## dhcp cobalt
DFT (PBEsol) results
density of states within about 0.2 eV of the Fermi level: 0.907 states/eV per atom
mean Fermi velocity: 3.208 10⁵ m/s
spin polarisation near the Fermi level: -65.29 %
largest spin moment on one atom: 1.595 μB
measured: Co (phase not stated): ordered moment 1.71 μB (for Co, net of 3d and 4s parts, neutron diffraction)

## (0 0 1) PtGa surface (P213, no. 198), 9.9 Å slab
DFT-LDA results
density of states within about 0.2 eV of the Fermi level: 0.362 states/eV per atom

## PtTe (R-3m), sheet, 3 layers
PBE+SOC results
density of states within about 0.2 eV of the Fermi level: 0.505 states/eV per atom

## NbSTe (R3m)
optB86b-vdW results
density of states within about 0.2 eV of the Fermi level: 0.965 states/eV per atom
mean Fermi velocity: 2.207 10⁵ m/s

## (1 1 0) MgAg2 surface (C2/m, no. 12), 5.9 Å slab
DFT (PBE) results
remark: doubtful
density of states within about 0.2 eV of the Fermi level: 0.368 states/eV per atom

## Ni2GeSi (Pmc21)
DFT-LDA results
density of states within about 0.2 eV of the Fermi level: 0.286 states/eV per atom

## (10-10) TiNbRu4Al2 surface (R-3m, no. 166), 6.2 Å slab
DFT (PBEsol) results
density of states within about 0.2 eV of the Fermi level: 0.667 states/eV per atom

## Fe2CoNi (I-4m2)
DFT (PBEsol) results
density of states within about 0.2 eV of the Fermi level: 0.821 states/eV per atom
mean Fermi velocity: 2.997 10⁵ m/s
spin polarisation near the Fermi level: -55.68 %
largest spin moment on one atom: 2.603 μB

## Mg3Sn, (0001) film, about 10 Å thick, with Zn for the outermost Mg
DFT (PBEsol) results
remark: doubtful
density of states within about 0.2 eV of the Fermi level: 0.463 states/eV per atom

## L10 FeNi
DFT (PBEsol) results
density of states within about 0.2 eV of the Fermi level: 0.626 states/eV per atom
mean Fermi velocity: 4.536 10⁵ m/s
spin polarisation near the Fermi level: -27.44 %
largest spin moment on one atom: 2.528 μB
measured: FeNi (alloy, Fm-3m): ordered moment 2.6 μB (for Fe, neutron diffuse scattering)

## PdPt, (101) film, about 11 Å thick ({111} on the underlying cubic axes), with Ni for the outermost Pd
DFT (PBE) results
density of states within about 0.2 eV of the Fermi level: 1.832 states/eV per atom
spin polarisation near the Fermi level: -41.94 %
largest spin moment on one atom: 0.938 μB

## (1 0 0) TiCoSi surface (Pnma, no. 62), 12.2 Å slab
DFT (r2SCAN) results
density of states within about 0.2 eV of the Fermi level: 0.853 states/eV per atom

## (1 0 0) NbWO4 surface (Cmmm, no. 65), 7.0 Å slab
DFT (PBE) results
density of states within about 0.2 eV of the Fermi level: 0.803 states/eV per atom

## FeTaSe4 (Cm), sheet, 1 layer
r2SCAN+rVV10 results
density of states within about 0.2 eV of the Fermi level: 0.238 states/eV per atom

## Ti2Te2P (R-3m, no. 166)
PBE+D3(BJ) results
density of states within about 0.2 eV of the Fermi level: 0.456 states/eV per atom

## Pt4Pd (C2/m)
DFT (r2SCAN) results
density of states within about 0.2 eV of the Fermi level: 1.721 states/eV per atom

## NiAu (C2/m, no. 12)
vdW-DF-C09 results
density of states within about 0.2 eV of the Fermi level: 1.224 states/eV per atom
mean Fermi velocity: 2.230 10⁵ m/s
spin polarisation near the Fermi level: -58.19 %
largest spin moment on one atom: 0.355 μB

## (11-20) LiPt surface (P-6m2, no. 187), 5.5 Å slab
DFT-LDA results
remark: doubtful
density of states within about 0.2 eV of the Fermi level: 0.276 states/eV per atom

## K2PdF4 (I4/mmm), (001) surface, 12.8 Å film
DFT (PBEsol) results
remark: doubtful
density of states within about 0.2 eV of the Fermi level: 0.232 states/eV per atom

## rock-salt titanium nitride (Fm-3m, no. 225)
DFT (PBE) results
density of states within about 0.2 eV of the Fermi level: 0.407 states/eV per atom
mean Fermi velocity: 7.249 10⁵ m/s

## NaBi (P4/mmm, no. 123)
DFT (PBE) results
density of states within about 0.2 eV of the Fermi level: 0.358 states/eV per atom
mean Fermi velocity: 10.60 10⁵ m/s

## HfTiGeSi3, (100)-oriented film, ca. 9 Å thick, in the ordered crystal's own setting
DFT-LDA results
density of states within about 0.2 eV of the Fermi level: 0.475 states/eV per atom

## (0 0 1) SrPtIn2 surface (Cmcm, no. 63), 8.0 Å slab
DFT (PBE) results
remark: doubtful
density of states within about 0.2 eV of the Fermi level: 0.800 states/eV per atom

## RhCo (R-3m), (11-20) surface, 7.9 Å film
DFT (PBE) results
density of states within about 0.2 eV of the Fermi level: 1.425 states/eV per atom
spin polarisation near the Fermi level: -31.74 %
largest spin moment on one atom: 2.068 μB